Calculated properties

Calculations on orthorhombic ThY<sub>2</sub>SiON<sub>4</sub> in #36 with HSE06 yield a theoretical lowest direct bandgap of 3.03 eV and a theoretical fundamental gap including spin–orbit effects of 2.95 eV.
Calculations on LaCuOS in P4/nmm with HSE06 yield a theoretical lowest direct bandgap of 2.89 eV and a theoretical fundamental gap including spin–orbit effects of 2.89 eV. Experiment gives it an optical gap of 3.1 eV (reflectivity) and a band gap of 3.1 eV (ZrCuSiAs type).
With HSE06, we obtain for WMoTeSe3 in Pmn21 a theoretical lowest direct bandgap of 1.07 eV, a theoretical fundamental gap including spin–orbit effects of 0.73 eV, a theoretical density of 7.38 g/cm3 and an E<sub>compound</sub> − E<sub>competing</sub> phases of 35 meV/atom.
Calculations on orthorhombic TiNaRbGeO<sub>5</sub> in #39 with HSE06 yield a theoretical lowest direct bandgap of 4.95 eV and a theoretical fundamental gap including spin–orbit effects of 4.82 eV.
With HSE06, we obtain for Li2VF6 in R-3 a theoretical lowest direct bandgap of 2.79 eV.
With HSE06, we obtain for monoclinic SbB<sub>3</sub>N<sub>3</sub>Cl<sub>3</sub> in #4 a theoretical lowest direct bandgap of 3.48 eV and a theoretical fundamental gap including spin–orbit effects of 3.33 eV.
With r2SCAN+U, we obtain for hexagonal strontium nickelate (SrNiO<sub>3</sub>) in #194 a theoretical lowest direct bandgap of 0.38 eV.
Calculations on Al3O4(OH) in P-1 with HSE06 yield a theoretical lowest direct bandgap of 7.47 eV.
Calculations on monoclinic Al<sub>2</sub>Ga<sub>4</sub>O<sub>9</sub> in #12 with HSE06 yield a theoretical lowest direct bandgap of 4.74 eV, a theoretical fundamental gap including spin–orbit effects of 4.69 eV, a theoretical density of 5.24 g/cm3 and an E<sub>compound</sub> − E<sub>competing</sub> phases of 3 meV/atom.
Calculations on Ac2AlP3 in Pnma with HSE06 yield a theoretical lowest direct bandgap of 0.43 eV.
Calculations on trigonal InZn<sub>2</sub>CuO<sub>4</sub> in #164 with HSE06 yield a theoretical lowest direct bandgap of 2.45 eV.
Calculations on monoclinic ordered In<sub>0.25</sub>Ga<sub>0.75</sub>N in #8 with HSE06 yield a theoretical lowest direct bandgap of 2.21 eV, a theoretical fundamental gap including spin–orbit effects of 2.21 eV, a theoretical density of 6.39 g/cm3 and an E<sub>compound</sub> − E<sub>competing</sub> phases of 72 meV/atom. In experiments on In0.25Ga0.75N (alloy, wurtzite, P63mc), the band gap is 2.71 eV (film, spectroscopic ellipsometry). In experiments on In0.25Ga0.75N (alloy, P63mc), the band gap is 2.55 eV (film, 105 nm, 295 K, optical transmission).